Calculated properties

## KO2STa (space group #123), at 15 GPa
GGA-PBE results
calculated band gap: 0.7 eV

## LiBiGe2O6 (space group P4/mmm)
HSE03 results
calculated band gap: 2.0 eV

## Ga3In3Se5Te (space group #8)
HSE06@PBE results
calculated band gap: 1.0 eV

## YCd3 (space group Fm-3m), at 2 GPa
r2SCAN+rVV10 results
calculated band gap: 0.0 eV

## silicon carbide (SiC) (space group #25)
revPBE results
calculated band gap: 0.0 eV
lab value: SiC (4H, P63mc): band gap = 3.2 eV (300 K)

## CoNi2Si (space group #225)
AM05 results
calculated band gap: 0.0 eV

## Al2GaN3 (space group #156), P3m1 order with 33% unlike pairs
HSE06@PBE results
calculated band gap: 4.5 eV
lab value: Al2GaN3 (alloy, P63mc): band gap = 4.87 eV (film, optical transmittance and reflectance)

## ordered Si1.5Ge0.5C (space group #119)
vdW-DF results
calculated band gap: 0.0 eV

## gallium(II) selenide (GaSe), two-dimensional (2D) nanosheet, -0.8% biaxial strain in its plane
PBE0@PBE results
calculated band gap: 3.9 eV

## B2 BeCo
PW91 results
calculated band gap: 0.0 eV

## C2GeLu6Zn (space group #123)
revPBE results
calculated band gap: 0.0 eV

## cubic gallium(III) arsenide
PBE0 results
calculated band gap: 1.8 eV
lab value: band gap = 1.43 eV (bulk)

## ordered Ga0.25Al0.75Sb (space group #115), at 2 GPa
HSE06@PBE results
calculated band gap: 1.5 eV

## AgAl2Ti (space group #225)
GGA-PBE results
calculated band gap: 0.0 eV

## zinc telluride (ZnTe) (space group #216), +0.5% biaxial strain in the (110) plane
HSE06@PBE results
calculated band gap: 2.2 eV
lab value: unstrained ZnTe (zinc blende, F-43m): band gap = 2.25 eV

## ordered Cd0.5Zn0.5S0.5Se0.5 (space group #156), on the lattice of HgZnSSe
GGA-PBEsol results
calculated band gap: 0.5 eV
lab value: Cd0.5Zn0.5S0.5Se0.5 (wurtzite, P63mc): band gap = 2.45 eV (film, 300 K, optical transmission)

## CN3Ta4 (space group #166)
GGA-PBEsol results
calculated band gap: 0.0 eV

## Al4CuIr2Ni (space group #65), -1.2% uniaxial strain along [010]
LDA (VWN) results
calculated band gap: 0.0 eV

## ordered BiScSe0.5Te2.5, two-dimensional (2D) nanosheet
HSE results
calculated band gap: 1.5 eV

## Li3N (space group P6/mmm), +1.5% biaxial strain in the (10-10) plane
GGA-PBE results
calculated band gap: 1.0 eV
lab value: unstrained Li3N (P6/mmm): band gap = 2.2 eV (300 K)

## NbPtS4 (space group #12)
PBE+D3(BJ) results
calculated band gap: 0.0 eV

## ordered Zr0.5Ti0.5SSe (space group #156), -1.5% biaxial strain in the (0001) plane
PBE+D3(BJ) results
calculated band gap: 0.0 eV

## CGeSi2 (space group #6), -2.25% biaxial strain in the (001) plane, other dimensions held
GGA-PBEsol results
calculated band gap: 0.0 eV

## CoFe2Mn2 (space group #8)
optB88-vdW results
calculated band gap: 0.0 eV

## GaN5Sc2Y2 (space group #139), +1% uniaxial strain along [100]
LAK results
calculated band gap: 0.9 eV

## ordered CsAuBr2.5Cl0.5 (space group #42), +3% biaxial strain in the (001) plane, other dimensions held
HSE06@PBE results
calculated band gap: 1.6 eV

## dicobalt silicide (Co2Si) (space group #194)
revPBE results
calculated band gap: 0.0 eV
lab value: Co2Si (Pnma): band gap = 0 eV (metallic, no gap)

## AgNaNbO6Ta (space group #146)
HSE06@PBE results
calculated band gap: 4.8 eV

## CdI2-type hafnium diselenide
HSE results
calculated band gap: 0.9 eV
lab value: band gap = 1.13 eV

## Al2InN6Sc3 (space group #38), on the lattice of Sc3GaAl2N6
LDA results
calculated band gap: 1.6 eV

## Co4GeSi3 (space group P21), +1.2% uniaxial strain along [010]
r²SCAN results
calculated band gap: 0.0 eV

## AlFe3O6 (space group #146)
PBE+U results
calculated band gap: 2.1 eV